We ran DFT (r2SCAN) on the (10-10) surface of Mo3Ga2N2 (P-6m2) and found that its surface energy per unit area is 1.55 J m-2.
When the (01-12) surface of GeTe3 (P-3m1) is calculated with r²SCAN+rVV10 (remark: perhaps lowered by a distortion), the surface energy per unit area is 0.28 J m-2.
We ran DFT (r2SCAN) on Na2Th8(CN2)5N8 (R-3m, #166) and found that its total magnetic moment per atom is 0.00 μB/atom.
When Lu6Os6Ga16Si (Fm-3m) is calculated with MS2, the total magnetic moment per atom is 0.00 μB/atom.
When L12 Zr3Al is calculated with DFT (r2SCAN), the elastic shear modulus is 59 GPa and the modulus of elasticity in tension is 149 GPa. As measured, it has a Young's modulus of 135 GPa (L1_2).
When the (110) surface of BaPtSi (P213) is calculated with DFT (r2SCAN), the work function φ is 2.08 eV.
When NaSr3SiS3 (Pban, #50) is calculated with DFT (r2SCAN), the formation energy per atom is -1.83 eV per atom.
When the (301) face of ZrWMo (Imma, #74) is calculated with DFT (PBEsol), the work function φ is 3.85 eV.
When ScVGa4 (I-4m2, #119) is calculated with DFT (r2SCAN), the theoretical density is 6.42 g/cc, the energy above the lowest-energy combination of other phases is 113 meV atom⁻¹, the cohesive energy E_c is 3.71 eV per atom and the total DOS at the Fermi energy is 0.39 per eV per atom.
When VO(AsO4) (P4/n, #85) is calculated with DFT (r2SCAN), the theoretical density is 3.97 g/cc, the energy above the lowest-energy combination of other phases is 11 meV atom⁻¹ and the cohesive energy E_c is 4.96 eV per atom.
When Pd15Se2 (Pmmm, #47) is calculated with DFT (r2SCAN), the theoretical density is 10.44 g/cc, the energy above the lowest-energy combination of other phases is 52 meV atom⁻¹, the cohesive energy E_c is 3.97 eV per atom and the total DOS at the Fermi energy is 1.19 per eV per atom.
When Ni2P (Pnma, #62) is calculated with DFT (r2SCAN), the theoretical electronic band gap is 0.00 eV. Experimentally, Ni2P (P-62m) has a band gap of 0 eV (metallic, no gap).
When Li11CuZr4Nb4Te8O48 (P1, #1) is calculated with r²SCANh, the theoretical SOC-corrected band gap is 1.79 eV, the theoretical density is 5.30 g/cc and the energy above the lowest-energy combination of other phases is 20 meV atom⁻¹.
When a neutral vacant vanadium site in V2SiO4 (Fd-3m, #227) is calculated with r²SCAN+U, the vacancy-induced change in total magnetic moment is 1.02 μB.
We ran DD-RSH-CAM with spin-orbit coupling on Li2Al2GeTe6 (C2, #5) and found that its theoretical DD-RSH-CAM minimum direct gap minus fundamental gap is 0.31 eV.
When ScAuGe (F-43m, #216) is calculated with hybrid DFT (HSE06), the theoretical E_g (direct) is 1.27 eV and the theoretical SOC-corrected band gap is 0.34 eV.
When Zn4Ga2TaSbN8 (Pm, #6) is calculated with DFT (r2SCAN), the total magnetic moment per atom is 0.00 μB/atom.
We ran DFT (r2SCAN) on Nb7Ru6B8 (P6/m, #175) and found that its theoretical density is 9.08 g/cc, its energy above the lowest-energy combination of other phases is -24 meV atom⁻¹, its cohesive energy E_c is 6.97 eV per atom and its total DOS at the Fermi energy is 0.39 per eV per atom.
We ran DFT (r2SCAN) on the (211) surface of Fe3Ni4Al8 (Pm-3m) and found that its surface energy per unit area is 2.18 J m-2.
When the (10-10) face of Pt4CuB2 (P-3m1, #164) is calculated with DFT (r2SCAN), the surface energy per unit area is 1.29 J m-2.
We ran DFT (r2SCAN) on monoclinic BaIrO3 (C2/m, #12) and found that its volume per atom is 14.0 Å3/atom. Experimentally, BaIrO3 (Pm-3m) has a volume of 13.79 Å³/atom (diffraction).
We ran r²SCAN+rVV10 on CsSc6Sb2Te7 (P-31m, #162) and found that its theoretical density is 4.56 g/cc, its energy above the lowest-energy combination of other phases is 76 meV atom⁻¹, its cohesive energy E_c is 4.38 eV per atom and its total DOS at the Fermi energy is 0.26 per eV per atom.
We ran BEEF-vdW, on RPBE's structures on the (0001) face of mitrofanovite Pt3Te4 and found that its adsorption energy ΔE_ads of OH calculated with the BEEF-vdW functional is 1.25 eV, its adsorption energy ΔE_ads of OOH calculated with the BEEF-vdW functional is 4.38 eV and its BEEF-vdW adsorption energy of OH relative to that of OOH is -3.13 eV.
When KCuHfS3 (Cmcm) is calculated with DFT (r2SCAN), the electronic part of the relative permittivity at the r²SCAN level is 6.65.